Computed values

When KAgAu2Se2 (space group C2/m) is calculated with HSE06 hybrid DFT, the volume per atom is 30.9 Å³ per atom. When K8I7 (space group Fm-3m) is calculated with r2SCAN+rVV10, the volume per atom is 45.7 Å³ per atom. We ran DFT (PBE) on HfNCl (space group R-3m) and found that its volume per atom is 19.3 Å³ per atom. When Y2Mn3Ru (space group P63/mmc) is calculated with r2SCAN meta-GGA, the volume per atom is 18.8 Å³ per atom. We ran r2SCAN meta-GGA on ordered Ba0.5Sr1.5NbMoO6 (space group P222) and found that its volume per atom is 13.2 Å³ per atom. When ErCuSn (space group P63mc) is calculated with DFT (PBE), the volume per atom is 21.3 Å³ per atom. When V5Pd (space group P6322) is calculated with DFT (PBE), the volume per atom is 14.0 Å³ per atom. We ran r2SCAN meta-GGA on BaNi3As3 (space group Pm-3n) and found that its volume per atom is 19.6 Å³ per atom. When RbAuBr4 (space group C2/c) is calculated with r2SCAN+rVV10, the volume per atom is 32.6 Å³ per atom. When RbAuBr4 (P21/c) is measured, the volume is 33.87 Å³/atom (diffraction). When Mn3Co2NiP3 (space group Amm2) is calculated with DFT (PBE), the volume per atom is 11.3 Å³ per atom. When Ca5Sb2Te3Cl10 (space group P-3m1) is calculated with r2SCAN+rVV10, the volume per atom is 29.0 Å³ per atom. When Na2AuSb (space group Cmcm) is calculated with r2SCAN meta-GGA, the volume per atom is 25.8 Å³ per atom. As measured, Na2AuSb (Cmcm) has a volume of 25.62 Å³/atom (diffraction). When TiRuP (space group Pnma) is calculated with r2SCAN+rVV10, the volume per atom is 13.6 Å³ per atom. When Mg3ScBN4 (space group Cmcm) is calculated with r2SCAN meta-GGA, the volume per atom is 11.0 Å³ per atom. When CrNbF6 (space group I4/mmm) is calculated with PBE+U, the volume per atom is 18.0 Å³ per atom. As measured, it has a volume of 16.22 Å³/atom (293 K, diffraction). When Ba3MoTc2O9 (space group P4/mmm) is calculated with r2SCAN+U, the volume per atom is 13.3 Å³ per atom. We ran r2SCAN+U on Na5Co2F12 (space group P-1) and found that its volume per atom is 12.4 Å³ per atom. When CeFe2Si2 (space group I4/mmm) (NM calculation) is calculated with r2SCAN meta-GGA, the volume per atom is 15.1 Å³ per atom. We ran r2SCAN+rVV10 on TlBiO2 (space group R-3m) and found that its volume per atom is 17.9 Å³ per atom. We ran r2SCAN+U on MgV2O4 (space group P21/c) and found that its volume per atom is 10.3 Å³ per atom. Experiment gives MgV2O4 (Fd-3m) a volume of 10.66 Å³/atom (diffraction). When PbBiO2F (space group P-1) is calculated with r2SCAN meta-GGA, the volume per atom is 17.8 Å³ per atom. When Li3FeP2 (space group Pn-3m) is calculated with r2SCAN meta-GGA, the volume per atom is 14.9 Å³ per atom. We ran r2SCAN meta-GGA on CaLa2ZrO6 (space group P21) and found that its volume per atom is 15.0 Å³ per atom. When Eu3(PO4)2 (space group R-3m) is calculated with r2SCAN+rVV10, the volume per atom is 12.5 Å³ per atom.